{"formula": "Pd2Au2Sn", "sg": "I4/mmm, no. 139", "xc": "r2SCAN meta-GGA", "E_form [eV/atom]": -0.3}
{"formula": "La3As2Sb", "sg": "P-3m1", "xc": "HSEsol", "remark": "without LO-TO splitting", "highest phonon wavenumber at q = 0 (without LO–TO splitting) [cm^-1]": 184}
{"formula": "NbRh7", "sg": "Fm-3m, no. 225", "xc": "GGA-PBEsol", "VRH Poisson's ratio": 0.263, "isotropic aggregate VP [km/s]": 6.424, "speed of sound (shear waves, polycrystal) [km/s]": 3.645, "elastic Debye temperature θD [K]": 502.1}
{"formula": "LaTiPt2Zn", "sg": "I-4m2, no. 119", "xc": "GGA-PBEsol", "computed energy gap [eV]": 0.0}
{"formula": "Lu2C3N6", "sg": "C2/m", "xc": "WC", "average volume per atom [Å3/atom]": 12, "experiment": "Lu2C3N6 (R32): volume 15.16 Å³/atom (293 K, diffraction)"}
{"formula": "TiNbV4", "sg": "F-43m", "xc": "DFT-LDA", "average volume per atom [Å3/atom]": 14}
{"formula": "Cs2SrCd2S4", "sg": "C2/m, no. 12", "xc": "GGA-PBEsol", "static k value": 10}
{"formula": "PdAuZn", "sg": "Cm", "case": "-1.5% biaxial strain in the (001) plane", "xc": "PET-OMat-S (machine-learned potential)", "remark": "without LO-TO splitting", "highest phonon wavenumber at q = 0 (without LO–TO splitting) [cm^-1]": 185}
{"formula": "MgLaScCd", "sg": "F-43m, no. 216", "case": "ε_[100] = +1%, uniaxial", "xc": "HSE06 hybrid DFT", "computed energy gap [eV]": 0.0}
{"formula": "CuSn", "sg": "P21/m", "xc": "SevenNet-l3i5 (machine-learned potential)", "lowest q = 0 optical phonon frequency ν_opt (minus sign if imaginary) [cm^-1]": 57.83}
{"formula": "Ga2Al3P4As", "sg": "Imm2, no. 44", "xc": "HSE06 hybrid DFT", "computed energy gap [eV]": 2.2}
{"formula": "ZrTi2S3Se3", "sg": "P3m1", "xc": "DFT-LDA", "average DOS within approximately ±0.2 eV of the Fermi level [states/eV per atom]": 0.213}